First-principles data

LiCu6O8 (lithium copper oxide) in P-1 by r²SCAN => atomic volume 10.5 Å^3/atom
Ca3GaN3 (calcium gallium nitride) in P6_3/m by r²SCAN => atomic volume 16.0 Å^3/atom
1T-tin diselenide in P-3m1 by r²SCAN+rVV10 => atomic volume 26.3 Å^3/atom [lab value: volume 25.74 Å³/atom (diffraction)]
W9Si18N36F in P-6m2 by r²SCAN => atomic volume 10.8 Å^3/atom
intermetallic Nb4Pt4In3Ga in P-43m by r²SCAN+rVV10 => atomic volume 19.5 Å^3/atom
MnAl2O5 (manganese aluminum oxide) in C2/c by r²SCAN => atomic volume 9.0 Å^3/atom
Ti2Si2AsTe in P4mm by r²SCAN => atomic volume 17.1 Å^3/atom
cesium tellurite in P321 by r²SCAN => atomic volume 26.6 Å^3/atom
aluminum antimonate in Pna2_1 by r²SCAN+rVV10 => atomic volume 10.0 Å^3/atom
ZnPtSe2 (zinc platinum selenide) in P4_2/mmc by r²SCAN+rVV10 => atomic volume 22.0 Å^3/atom
LaBiAl2O6 (lanthanum bismuth aluminum oxide) in Imm2 by HSE06 => atomic volume 10.9 Å^3/atom
Ni3Ru3Al4Te2 (nickel ruthenium aluminum telluride) in P-4m2 by HSE06 => atomic volume 16.4 Å^3/atom
orthorhombic strontium hafnate in Pnma by r²SCAN+rVV10 => atomic volume 13.5 Å^3/atom
RbVO2 (rubidium vanadium oxide) in R-3m by r²SCAN => atomic volume 13.3 Å^3/atom
Sm2SnSb (samarium tin antimonide) in R-3m by r²SCAN => atomic volume 31.6 Å^3/atom
indium arsenide in P4_2/mnm by r²SCAN => atomic volume 30.0 Å^3/atom [lab value: InAs (F-43m): volume 27.79 Å³/atom (diffraction)]
ilmenite cobalt titanate by r²SCAN+U => atomic volume 10.3 Å^3/atom [lab value: volume 10.31 Å³/atom (diffraction)]
Cs30CdGe32 (cesium cadmium germanide) in P2 by HSEsol => atomic volume 39.5 Å^3/atom
In4SbAs3 in P2_1/m by r²SCAN+rVV10 => atomic volume 29.4 Å^3/atom
ZrSiAs in P4/nmm by r²SCAN => atomic volume 18.2 Å^3/atom
Cd3Ga3SbSi2O14 in P321 by PBEsol => atomic volume 12.0 Å^3/atom
Sc2ZrB5 (scandium zirconium boride) in Cmcm by r²SCAN => atomic volume 10.9 Å^3/atom
K8FeSb7S16 in C2 by r²SCAN+rVV10 => atomic volume 28.3 Å^3/atom
Ba3SnSeS3 in R3m by r²SCAN => atomic volume 33.3 Å^3/atom